Simulation summary

crystal  space group  system  theory  remark  result  lab value
Mn3Ni2Si  Fd-3m  +1.5% biaxial strain in the (001) plane  PBEsol  -  magnetization M 1.8 μ_B/atom  -
Li2Sr6SbAsO12  R-3  -1.6% biaxial strain in the (11-20) plane  r2SCAN  -  me* 0.46 m_e  -
WTaS2Te2  P3m1  -  rVV10  -  N(EF) 0.790 states/eV per atom  -
Cd4SSeTe2  Pm  at 0.5 GPa  PBE  -  atomic volume 32 Å3/atom  -
Co6Cd2CN  P4/mmm  -  SevenNet-0 (machine-learned potential)  -  c44 54.39 GPa; ν_VRH 0.327; polycrystalline longitudinal sound velocity 5.346 km/s; speed of sound (shear waves, polycrystal) 2.713 km/s; θD from elastic constants 405.8 K  -
ilmenite-type ZnSnO3  R-3  -  PBE0@PBE  -  calculated energy gap 4.2 eV  optical gap = 3.7 eV (at an unstated temperature, by optical absorption)
PdCuAuBi  F-43m  at 5 GPa  r2SCAN  -  calculated energy gap 0.0 eV  -
Ni3Sn2Bi2  C2/m  -1.5% biaxial strain in the (001) plane  PET-OMat-S (machine-learned potential)  -  atomic volume 19 Å3/atom  -
fluorite-type CoSi2  Fm-3m  -1.5% biaxial strain in the (110) plane  PBEsol  without LO-TO splitting  highest Γ-point phonon frequency 366 cm-1  -
InGaZnO4  R3m  -  LDA  -  a-axis lattice constant 3.278 Å; c-axis length 25.48 Å; volumetric mass density 6.593 g/cm³; average nearest-neighbor distance 1.960 Å; shortest In–X distance (X in the first shell) 2.165 Å; first-shell In bond distance (max.) 2.172 Å  InGaZnO4 (amorphous): density = 5.9 g/cm³ (film, X-ray reflectivity)
Zr3Si5C4Ge4  Pm  -  r2SCAN  -  DOS within ~0.4 eV of EF 0.274 states/eV per atom  -
CaCu5-type SrCu5  P6/mmm  +4.5% biaxial strain in the (0001) plane  PBE  -  atomic volume 17 Å3/atom  unstrained SrCu5 (P6/mmm): volume = 16.21 Å³/atom (diffraction)
ordered W0.5Mo0.5Te2  -  two-dimensional crystal  HSEsol  -  ionisation energy 5.1 eV  -
NbWMo2S8  P3m1  -  PBE+D3(BJ)  -  a-axis lattice constant 3.187 Å; c-axis length 24.01 Å; volumetric mass density 5.702 g/cm³; average nearest-neighbor distance 2.417 Å; shortest W–X distance (X in the first shell) 2.413 Å; first-shell W bond distance (max.) 2.413 Å  -
LiAgF2  R-3m  -2% uniaxial strain along [1-100]  PBE0@PBE  -  calculated energy gap 3.9 eV  -
SnTi3O8  Cmmm  -  PBEsol  -  atomic volume 11 Å3/atom  -
InS  F-43m  -  PBE  -  atomic volume 31 Å3/atom  InS (Pnnm): volume = 23.29 Å³/atom (diffraction)
Mo3Se5S  -  sheet, -0.75% biaxial strain in its plane  PBE  -  average nearest-neighbor distance 2.478 Å; thickness between the outermost atoms 3.406 Å; shortest Mo–X distance (X in the first shell) 2.405 Å; first-shell Mo bond distance (max.) 2.540 Å  -
Mn2Cu3  C2/m  -  TPSS  -  DOS within ~0.2 eV of EF 0.678 states/eV per atom; spin polarization around the Fermi energy -37.16 %; maximum local spin moment 3.147 Bohr magnetons  -
FePtNi6  Pmm2  +1.5% biaxial strain in the (001) plane  LDA  -  DOS within ~0.2 eV of EF 1.302 states/eV per atom; spin polarization around the Fermi energy -68.61 %; maximum local spin moment 2.880 Bohr magnetons  -
SrLi9Co2  P6/mmm  -  LAK  -  DOS within ~0.4 eV of EF 0.405 states/eV per atom; spin polarization around the Fermi energy -36.27 %; maximum local spin moment 1.972 Bohr magnetons  -
K3FeCo2F9  P63/mmc  -  r2SCAN  -  calculated k-mesh bandgap (can be wider than the actual bandgap, values under 0.1 eV given as 0) 0.00 eV  -
TaNbO5  I4mm  -  SCAN  -  calculated minimum vertical band gap 1.697 eV  -
ordered W0.5Mo0.5Se2  Pmma  -  PBE+D3(BJ)  -  atomic volume 20 Å3/atom  -
MnFe2Pd3Ni6  Pmm2  -  MACE-MPA-0 (machine-learned potential)  -  bulk modulus 178 GPa  -
PbHg3SeTe3  P4/mmm  at 3 GPa  PBEsol  doubtful  DOS within ~0.2 eV of EF 0.435 states/eV per atom  -
SrTi2GeO6  P4/mmm  at 4 GPa  PET-OMat-S (machine-learned potential)  -  atomic volume 12 Å3/atom  -
PbCdSSe  R3m  -  PBEsol  -  volumetric mass density 7.529 g/cm³; average nearest-neighbor distance 2.809 Å; a-axis lattice constant 4.067 Å; c-axis length 19.89 Å; ⟨dNN⟩ (Cd site, 3-fold coordination) 2.722 Å  -
ordered HgS0.5Se0.5  R-3m  -  r2SCAN  doubtful: it includes the strain energy of another functional's geometry  E_form -0.1 eV atom⁻¹  -
Os  P63/mmc  -  PBE  doubtful  DOS within ~0.2 eV of EF 0.589 states/eV per atom  -
Sb2SSeTe  R3m  -  PBE+D3(BJ)  doubtful  hole effective mass (harmonic mean over directions) 0.192 m_e  -
Fe2Ni  P-3m1  +1.5% biaxial strain in the (10-10) plane  revPBE  -  DOS within ~0.2 eV of EF 1.173 states/eV per atom; mean carrier speed at the Fermi energy 2.730 10⁵ m/s; spin polarization around the Fermi energy -60.30 %; maximum local spin moment 2.530 Bohr magnetons  -